Calculated properties

Formula  Symmetry  Theory  Remark  Formation energy [eV per atom]  lab value
ordered Cd0.25Hg0.25Zn0.5Te  R3m, #160  DFT (PBEsol)  -  -0.31  -
ordered PbTi0.5Hf0.5O3  P4/mmm, #123  DFT-LDA  -  -2.79  -
Lu4Fe3B6  C2/m  DFT (PBE)  -  -0.44  -
Al4As3  R-3m, #166  PET-OMat-S (machine-learned potential)  -  -0.14  -
InAl2As2P  P3m1, #156  TPSS  doubtful: it includes the strain energy of another functional's geometry  -0.39  -
EuGeN2  P3m1, #156  DFT (PBE)  -  -0.30  -
fluorite-type SiO2  Fm-3m  DFT (PBE)  -  -1.47  SiO2 (alpha quartz, P3121): formation enthalpy = -910.94 kJ/mol
Mo2PtSe2Te4  P3m1, #156  rev-vdW-DF2  -  -0.19  -
TiAg  Pm-3m, #221  DFT (PBE)  -  0.12  TiAg (P4/nmm): formation enthalpy = -3.199 kJ/mol, or -0.01658 eV/atom (powder, direct synthesis calorimetry)
tetragonal PbTiO3  P4mm, #99  rev-vdW-DF2  -  -2.55  formation enthalpy = -1191 kJ/mol (single crystal, 298 K, Knudsen effusion mass spectrometry with DSC heat capacities)
NiLiSe2S2  P2/m, #10  DFT (PBE)  -  -0.40  -
W3MoTe8  Pmm2  rev-vdW-DF2  -  -0.10  -